Simulation summary

## hafnium zirconium vanadium nitride (Hf2ZrVN4) (#99)
r²SCAN results
remark: not the ground state; doubtful
maximum atom-resolved spin moment: 1.845 Bohr magnetons

## CrTiSi3C5 (P3m1), +1% biaxial strain in the (0001) plane, other dimensions held
GGA-PBEsol results
maximum atom-resolved spin moment: 1.717 Bohr magnetons
total energy per atom referenced to zero strain: 3.352 meV per atom
⟨σ_∥⟩ (tension positive): 4.815 GPa

## MgMn3Se3Te (#156)
r²SCAN results
remark: not the ground state
maximum atom-resolved spin moment: 4.561 Bohr magnetons

## Ba2SrMn2O8 (R-3m)
MS0 results
maximum atom-resolved spin moment: 1.566 Bohr magnetons

## Gd3Sc3TeO12 (#146)
SOGGA11 results
remark: doubtful: it relaxed to a cell whose proportions differ from the given one's by over 8%
maximum atom-resolved spin moment: 6.780 Bohr magnetons
mixing enthalpy with respect to R-3 Gd6TeO12 and R-3 Sc6TeO12: 17.80 meV per atom

## cubic MnZrF6 (Fm-3m), +1% biaxial strain in the (001) plane
r²SCAN results
maximum atom-resolved spin moment: 4.436 Bohr magnetons
total energy per atom referenced to zero strain: 2.020 meV per atom
⟨σ_∥⟩ (tension positive): 1.796 GPa

## ZrFe4Au intermetallic (#216)
GGA-PBEsol results
maximum atom-resolved spin moment: 1.987 Bohr magnetons
transverse sound velocity v_t of the polycrystalline aggregate: 2.998 km/s
Debye characteristic temperature from elastic data: 419.9 K

## lanthanum iridium oxide (La6IrO12) (#148), +0.8% uniaxial strain along [0001]
r²SCAN+D3(BJ)-ATM results
maximum atom-resolved spin moment: 1.398 Bohr magnetons
total energy per atom referenced to zero strain: 0.499 meV per atom
tension-positive uniaxial stress: 1.242 GPa

## cobalt platinum bromide (CoPtBr6) (#148)
vdW-DF-cx results
maximum atom-resolved spin moment: 2.264 Bohr magnetons

## MnFe5 intermetallic (#216), at 5 GPa
HISS results
maximum atom-resolved spin moment: 4.120 Bohr magnetons

## rhombohedral lanthanum ferrite (#167), -2% uniaxial strain along [0001]
HSE06 results
maximum atom-resolved spin moment: 4.183 Bohr magnetons
experimental value: unstrained LaFeO3 (orthorhombic perovskite, Pnma): ordered moment = 4.6 μB (for Fe)

## Cd2MnI5Cl (Cm), +3% uniaxial strain along [100]
rVV10 results
maximum atom-resolved spin moment: 4.394 Bohr magnetons
total energy per atom referenced to zero strain: 2.971 meV per atom
tension-positive uniaxial stress: 0.907 GPa

## MoF3 (R-3c)
PBE0 results
remark: not the ground state
maximum atom-resolved spin moment: 2.030 Bohr magnetons
experimental value: ordered moment = 3 μB (distorted ReO3 type, for Mo)

## MnHfF6 (R-3)
LDA results
maximum atom-resolved spin moment: 4.553 Bohr magnetons

## zirconium manganese cobalt germanide (ZrMnCoGe) (#216), on the lattice of TiMnCoGe
WC results
maximum atom-resolved spin moment: 0.000 Bohr magnetons

## magnesium vanadium oxide (Mg2VO4) (#12)
optB86b-vdW+U results
maximum atom-resolved spin moment: 1.021 Bohr magnetons

## FeCu3C6N6 (#162)
r²SCAN results
maximum atom-resolved spin moment: 0.494 Bohr magnetons

## sodium lithium molybdenum fluoride (NaLi2MoF6) (#148), +3% uniaxial strain along [0001]
TASK results
maximum atom-resolved spin moment: 2.715 Bohr magnetons

## calcium molybdenum oxide (CaMo2O4) (#141)
SOGGA11 results
maximum atom-resolved spin moment: 1.214 Bohr magnetons

## FeGe3Se2Te2 (#8)
HSE06 results
remark: not the ground state; doubtful: it relaxed to a cell whose proportions differ from the given one's by over 8%
maximum atom-resolved spin moment: 3.616 Bohr magnetons

## nickel tin oxide (Ni2SnO4) (#227), on the lattice of Ni2GeO4
mBEEF results
maximum atom-resolved spin moment: 1.636 Bohr magnetons

## Ni2GeO4 (Fd-3m), +1% biaxial strain in the (001) plane
mTASK results
maximum atom-resolved spin moment: 1.732 Bohr magnetons
experimental value: unstrained Ni2GeO4 (cubic, Fd-3m): ordered moment = 2.2 μB (for Ni, 4.2 K)

## lithium ruthenium fluoride (LiRuF6) (#149), -1.2% biaxial strain in the (0001) plane
r²SCAN-L results
maximum atom-resolved spin moment: 2.082 Bohr magnetons
total energy per atom referenced to zero strain: 1.555 meV per atom
⟨σ_∥⟩ (tension positive): -0.843 GPa

## double perovskite LiLa2RuO6
AM05 results
remark: not the ground state
maximum atom-resolved spin moment: 1.420 Bohr magnetons
experimental value: ordered moment = 2.2 μB (powder, for Ru, neutron diffraction)